DFT-r2SCAN run on stannite Cu2ZnGeSe4 in I-42m, -1.2% uniaxial strain along [100] (remark: without LO-TO splitting) finished: top optical phonon = 266 cm-1
DFT-PBEsol run on Al2Ga2N5Sc in R3m, -0.5% (0001) biaxial strain finished: lowest optical phonon at the zone centre (negative if imaginary) = 59.90 cm⁻¹
DFT-PBEsol run on AlNiO3 in R-3 finished: net moment = 0.20 μB/atom
DFT (LDA) run on w-BN in P63mc, +2.25% shear strain between [1-100] and [11-20] finished: lowest optical phonon at the zone centre (negative if imaginary) = 476.8 cm⁻¹
MS0 run on AlNbRu2 in Fm-3m finished: volume = 14.5 Å³/atom; vs observed: volume 14.43 Å³/atom (diffraction)
PBEsol0 run on BeSe in P4_2/mnm, +2% [001] uniaxial strain, lateral dimensions fixed finished: calculated smallest direct gap = 4.689 eV, energy relative to the unstrained cell = 3.309 meV/atom, uniaxial stress, positive in tension = 3.192 GPa; vs observed: unstrained BeSe (zincblende, F-43m): smallest direct gap 5.5 eV (direct gap at zone centre)
DFT-PBEsol run on AlFeNiTi in F-43m, +4.5% (001) biaxial strain finished: volume = 12.7 Å³/atom
BEEF-vdW run on BrS4Sb2Sc in C2/m finished: calculated band gap = 1.46 eV
rMS-RPBEl run on Cs2La2SSe3 in P3m1, +1.5% (0001) biaxial strain finished: calculated band gap = 2.74 eV
DFT-PBEsol run on fluorite-type CoSi2 in Fm-3m, +2% (110) biaxial strain finished: density of states within about 0.2 eV of the Fermi level = 0.357 states/eV per atom, mean Fermi velocity = 7.152 10⁵ m/s, Drude plasma energy (mean over directions) = 6.343 eV, resistivity times mean free path, ρλ (mean over directions) = 9.337 10⁻¹⁶ Ω m², energy relative to the unstrained cell = 9.370 meV/atom, mean in-plane stress, positive in tension = 5.502 GPa; vs observed: unstrained CoSi2 (Fm-3m): plasma energy 5.8 eV (optical)
DFT-PBEsol run on RuSi2Zr2 in P4/mbm finished: energy of formation = -0.97 eV/atom
vdW-DF3-opt1 run on Pd7Te in Fm-3m finished: volume = 15.6 Å³/atom
PET-OMat-S (machine-learned potential) run on CuAl2PS2 in I-4m2 finished: shear modulus (Hill average) = 37.50 GPa, Young's modulus (Hill average) = 97.44 GPa, elastic constant C11 = 145.1 GPa, elastic constant C12 = 36.53 GPa, elastic constant C13 = 63.64 GPa, elastic constant C33 = 110.8 GPa
DFT-HSE06 run on CSi6Sn3 in Imm2 finished: density of states within about 0.2 eV of the Fermi level = 0.092 states/eV per atom
optB88-vdW run on B5N2P2As in I-4m2 finished: hole mass (harmonic mean over directions) = 0.289 m_e
PET-MAD-S 1.6 (machine-learned potential) run on K3PbSe3 in C2/m finished: bulk modulus = 16 GPa
DFT-r2SCAN run on Mg4ZrSnO8 in P2/m finished: volume = 11.3 Å³/atom
DFT-r2SCAN run on ordered Sn0.1Ge0.3Si0.6 in I-4m2, [110] axis strained uniaxially by -2% finished: lattice constant a = 3.941 Å, lattice constant c = 28.28 Å, density = 3.821 g/cm³, mean distance to the nearest neighbour = 2.404 Å, shortest distance from Sn to its first shell of neighbours = 2.545 Å, longest distance from Sn to its first shell of neighbours = 2.545 Å
HSE12 run on MoN in P63/mmc, +0.75% uniaxial strain along [0001] finished: calculated band gap = 0.00 eV; vs observed: unstrained MoN (phase not stated): band gap 0 eV (a metal, no gap)
vdW-DF2 run on Co3Mo2Ti3V3W in Imm2 finished: volume = 14.6 Å³/atom
DFT-r2SCAN run on Co2Mo2NiPt in P4/mmm, cell parameters taken from Fe2Co2PtNi finished: mean distance to the nearest neighbour = 2.454 Å, mean distance from the Mo site to its 8 nearest neighbours = 2.475 Å
DFT-r2SCAN run on CoSi in Pnma, -1.2% (001) biaxial strain finished: lattice constant a = 5.187 Å, lattice constant b = 2.858 Å, lattice constant c = 6.038 Å, density = 6.457 g/cm³, mean distance to the nearest neighbour = 2.256 Å, shortest distance from Co to its first shell of neighbours = 2.256 Å; vs observed: unstrained CoSi (cubic, P213): density 6.6 g/cm³
DFT-HSE06 run on Al3Ir2Mg in P4/mmm finished: density of states within about 0.2 eV of the Fermi level = 0.237 states/eV per atom
DFT-PBEsol run on normal spinel Al2MgO4, +2.4% [111] uniaxial strain, lateral dimensions fixed finished: lowest optical phonon at the zone centre (negative if imaginary) = 246.0 cm⁻¹, mean electronic relative permittivity = 3.140, long-wavelength refractive index (mean over directions) = 1.772, birefringence (extraordinary less ordinary index) = 0.012; vs observed: unstrained Al2MgO4 (Fd-3m): electronic permittivity 2.95 (square of refractive index, labelled sodium D line); unstrained Al2MgO4 (spinel, Fd-3m): refractive index 1.719 (at 589 nm, artificial)